1. CaO$_3$Ti (Imma), point defect As$_{\mathrm{O}}$ (4-fold site), 1 in 24: PBEsol net spin moment of the cell 1 μB, largest spin moment on one atom 0.328 μB
2. Ag3Sb (Pmmn): PBEsol volume 18.6 Å³ per atom [measured: volume 19.03 Å³/atom (diffraction)]
3. HfSe$_6$TiZr (P312): r²SCAN+D3(BJ) volume 24.2 Å³ per atom
4. (100) MgMnSi surface (P4/nmm), 7.6 Å film: r2SCAN net magnetic moment 1.19 μB per atom
5. (010) Ge$_2$HfO$_8$Sn surface (Cmmm), 9.9 Å film: r2SCAN electron affinity 5.28 eV
6. VCr2Pt8 (Immm): r²SCAN+rVV10 net magnetic moment 0.50 μB per atom
7. (11$\bar{2}$0) P$_4$Sn$_3$ surface (R$\bar{3}$m), 10.2 Å film: AM05 density of states within about 0.2 eV of the Fermi level 0.317 states/eV per atom
8. Ni$_6$ScSi$_6$ (P6/mmm): OFR2 formation energy -0.56 eV per atom
9. HfS$_8$Zr$_3$ (R$\bar{3}$m), sheet, 1 layer: HSE12 calculated smallest direct gap 2.271 eV
10. (001) O$_6$Si$_2$V surface (C2/c), 5.0 Å film: HSE06 electron affinity 4.54 eV
11. Sn$_3$Ti$_5$ (P6$_3$/mcm), point defect Au$_{\mathrm{Sn}}$, 1 in 12: MACE-MPA-0 (machine-learned potential) substitution energy 0.37 eV
12. (110) Co$_2$Fe surface (C2/m), 13.6 Å film: HSEsol (remark: doubtful: it includes the strain energy of another functional's geometry) surface energy 2.82 J/m²
13. γ′-AlPt$_3$, point defect Si$_{\mathrm{Pt}}$, 4.17% Si: OFR2 density of states within about 0.4 eV of the Fermi level 0.408 states/eV per atom
14. Ga$_6$SSe$_3$Te$_2$ (Cm), sheet, 1 layer: r²SCAN+D3(BJ) cleavage energy 0.27 J/m²
15. CaN$_2$Ti (Pmmn): r²SCAN+rVV10 calculated smallest direct gap 1.052 eV
16. ClF$_3$Sn$_2$ (P2$_1$3), point defect Se$_{\mathrm{Cl}}$, 1 in 4: r2SCAN lattice constant a 7.807 Å, mean distance from the doped site to its 15 nearest neighbours 3.259 Å, change in volume per atom -0.802 %
17. Cs$_3$O$_4$Ta (I$\bar{4}$2m): MACE-MPA-0 (machine-learned potential) (remark: without LO-TO splitting) highest zone-center phonon frequency 776 cm⁻¹
18. B2 AlNi, point defect Mo$_{\mathrm{Ni}}$, 1 in 16: r2SCAN density of states within about 0.4 eV of the Fermi level 0.473 states/eV per atom
19. Ag$_{15}$AuIn$_4$ (P4/mmm), point defect Au$_{\mathrm{In}}^{0}$ (site 1 of 2), 40-atom cell, from the pure elements: r²SCAN+D4+SOC (remark: doubtful: it includes the strain energy of another functional's geometry) formation energy -0.03 eV
20. (110) Co$_5$GeSi$_4$ surface (P4/m), 9.1 Å film: PBEsol work function 4.71 eV
21. B20 NiSi (P213), Co substituting for Ni, 25% Co: r²SCAN+rVV10 density of states within about 0.4 eV of the Fermi level 0.280 states/eV per atom
22. Cu$_2$Mg$_2$Sn$_2$Sr (R$\bar{3}$m), point defect In$_{\mathrm{Mg}}$, 1 in 8: r2SCAN density of states within about 0.4 eV of the Fermi level 0.240 states/eV per atom
23. Cu$_4$Ir$_3$Pt (C2/m), point defect Ag$_{\mathrm{Ir}}$ (next to 8 Cu, 2 Ir and 2 Pt), 16.7% Ag: rVV10 density of states within about 0.4 eV of the Fermi level 0.908 states/eV per atom
24. (100) As$_5$Ga$_2$In$_3$ surface (C2), 18.7 Å film: r2SCAN calculated band gap 0.98 eV